Simulation summary

crystal & space group & theory & result & measured \\
\hline
LiGd2MgAl2 & No. 12 & DFT (r2SCAN) & modulus of rigidity 36.9 GPa; Young's modulus (Y) 90 GPa & - \\
Cs3Ba2SbBr4 & No. 166 & r²SCAN+rVV10 & heat of formation -1.93 eV atom⁻¹ & - \\
YMgAl4 & P63mc & DFT (r2SCAN) & ρ 3.17 g/cm^3; energy relative to competing phases 35 meV/atom; cohesive energy of the solid 3.65 eV atom⁻¹; density of states at the Fermi level 0.51 per eV per atom & YMgAl4 (MgZn2 type, P63/mmc): density = 3.48 g/cm³ (X-ray density, X-ray diffraction) \\
Mn(CN)2 & No. 102 & DFT (r2SCAN) & maximum altermagnetic splitting ΔE_max 0.04 eV; avg. altermagnetic splitting ΔE_avg 0.010 eV; energy of the lowest non-altermagnetic order relative to the lowest altermagnetic order 0.2 meV per magnetic atom & - \\
Eu2Zn2P3 & No. 12 & DFT (PBE) & volume per atom 20.8 Å3/atom & volume = 21.38 Å³/atom (200 K, diffraction) \\
ZrTiBr4 & No. 31 & r²SCAN+D3 & ρ 5.15 g/cm^3 & - \\
U3Fe3Sb4 & No. 220 & DFT (PBE) & magnetization M 0.01 μB/atom & - \\
NaCrON & Pna21 & DFT (r2SCAN) & magnetization M 0.50 μB/atom & - \\
InNbO4 & No. 13 & hybrid DFT (HSE06) & calculated bandgap 4.86 eV & - \\
Gd3Pd2N3 & No. 139 & DFT (PBE) & ρ 9.41 g/cm^3; energy relative to competing phases 37 meV/atom; cohesive energy of the solid 5.44 eV atom⁻¹; density of states at the Fermi level 0.13 per eV per atom & - \\
RbLi4Cl5 & No. 82 & hybrid DFT (HSE06) & calculated bandgap 6.68 eV & - \\
Fe5Co3 & No. 123 & DFT (r2SCAN) & magnetization M 2.40 μB/atom & - \\
Cs2AgBiBr6 double perovskite & - & an optimally tuned hybrid (PBE-based, with a spin-orbit correction) & calculated E_g^dir − E_g (optimally tuned hybrid) 0.64 eV & - \\
CrSBr & No. 59 & DFT (r2SCAN) & calculated smallest direct gap 0.98 eV & optical gap = 1.34 eV (295 K, exciton resonance from polarised reflectance) \\
RbLiMnTe2 & No. 119 & r²SCAN+rVV10 & ρ 4.44 g/cm^3; energy relative to competing phases -24 meV/atom; cohesive energy of the solid 3.24 eV atom⁻¹ & - \\
Pd2HgIn & No. 225 & DFT (r2SCAN) & ρ 12.59 g/cm^3; cohesive energy of the solid 3.16 eV atom⁻¹; density of states at the Fermi level 0.35 per eV per atom & - \\